Computed values

PtSe2, neutral Se-on-Pt antisite in a sheet, 36-atom cell / HSE06 hybrid DFT / calculated maximum bandgap in the neighbourhood of the Fermi energy: 1.518 eV / calculated energy of the lowest unoccupied state relative to the highest occupied state: 1.518 eV
BiSbSeTe2 (P1) / HSE06 hybrid DFT / calculated maximum bandgap in the neighbourhood of the Fermi energy: 0.638 eV / calculated energy of the lowest unoccupied state relative to the highest occupied state: 0.638 eV
stannite Cu2HgSnSe4 / HSE06 hybrid DFT / calculated maximum bandgap in the neighbourhood of the Fermi energy: 0.298 eV / calculated energy of the lowest unoccupied state relative to the highest occupied state: 0.298 eV; vs experiment: band gap 0.17 eV (tetragonal)
trigonal AlGaN2 (P3m1, trigonal) / DFT (PBE) / calculated maximum bandgap in the neighbourhood of the Fermi energy: 2.696 eV / calculated energy of the lowest unoccupied state relative to the highest occupied state: 2.696 eV
hexagonal tungsten sulfide selenide (P-6m2, hexagonal), neutral missing Se atom (site 2 of 2), 36 atoms per supercell / HSE06@PBE / calculated maximum bandgap in the neighbourhood of the Fermi energy: 0.829 eV / calculated energy of the lowest unoccupied state relative to the highest occupied state: 0.829 eV; vs experiment: WSeS (P3m1): optical gap 1.9 eV (film, 1 layer, 0 K, photoluminescence)
sinoite (disilicon dinitride oxide), neutral Si self-interstitial, 40 atoms per supercell / DFT-LDA / calculated maximum bandgap in the neighbourhood of the Fermi energy: 2.304 eV / calculated energy of the lowest unoccupied state relative to the highest occupied state: 2.304 eV
tetragonal MgZn2O3 (I-4m2, tetragonal), neutral missing O atom (next to 4 Zn), (001)-oriented, in-plane biaxial strain of -2.4%, supercell size 30 atoms / BLYP / calculated maximum bandgap in the neighbourhood of the Fermi energy: 2.496 eV / calculated energy of the lowest unoccupied state relative to the highest occupied state: 2.496 eV; vs experiment: MgZn2O3 (alloy, P63mc): band gap 3.99 eV (film, optical transmission)
GaAl2N3 (P63mc) / HSE06 hybrid DFT / calculated maximum bandgap in the neighbourhood of the Fermi energy: 4.359 eV / calculated energy of the lowest unoccupied state relative to the highest occupied state: 4.359 eV; vs experiment: GaAl2N3 (alloy, P63mc): band gap 4.87 eV (film, optical transmittance and reflectance)
rutile GeO2 (P42/mnm), Cl substituting for O, 1 in 16 / r²SCAN+rVV10 / calculated maximum bandgap in the neighbourhood of the Fermi energy: 1.337 eV / calculated energy of the lowest unoccupied state relative to the highest occupied state: 0.000 eV; vs experiment: undoped GeO2 (rutile, P42/mnm): band gap 4.68 eV
orthorhombic AlGaH6 (Imma, orthorhombic), Hg substituting for Al, 1 of 4 replaced / r²SCAN+D3(BJ) / calculated maximum bandgap in the neighbourhood of the Fermi energy: 0.874 eV / calculated energy of the lowest unoccupied state relative to the highest occupied state: 0.000 eV
monoclinic Mg5Zn2O7 (C2/m, monoclinic), neutral missing O atom (next to 5 Mg and 1 Zn), 56 atoms per supercell / PBE0@PBE / calculated maximum bandgap in the neighbourhood of the Fermi energy: 3.895 eV / calculated energy of the lowest unoccupied state relative to the highest occupied state: 3.895 eV
triclinic SnGe4STe4 (P1, triclinic), neutral interstitial H atom, 30 atoms per supercell / rVV10 / calculated maximum bandgap in the neighbourhood of the Fermi energy: 0.617 eV / calculated energy of the lowest unoccupied state relative to the highest occupied state: 0.000 eV
monoclinic GeSi2O6 (C2, monoclinic), N substituting for O (site 3 of 3), x_N = 4.17% / HSE06@PBE (remark: doubtful) / calculated maximum bandgap in the neighbourhood of the Fermi energy: 3.066 eV
CdAs2 (I4122), Se substituting for As, 1 in 16 / LAK / calculated maximum bandgap in the neighbourhood of the Fermi energy: 0.761 eV / calculated energy of the lowest unoccupied state relative to the highest occupied state: 0.000 eV; vs experiment: undoped CdAs2 (I4122): band gap 1.0 eV (approximate value, crystalline)
trigonal SnSi5C6 (P3m1, trigonal) / HSE06@PBE / calculated maximum bandgap in the neighbourhood of the Fermi energy: 1.753 eV / calculated energy of the lowest unoccupied state relative to the highest occupied state: 1.753 eV
SnPbSSe (R3m), neutral Sn-on-Pb antisite, 28-atom cell / r²SCAN0 (remark: doubtful: the step to a band edge, which was taken from another method's bands, may not hold here) / calculated maximum bandgap in the neighbourhood of the Fermi energy: 0.391 eV / calculated energy of the lowest unoccupied state relative to the highest occupied state: 0.391 eV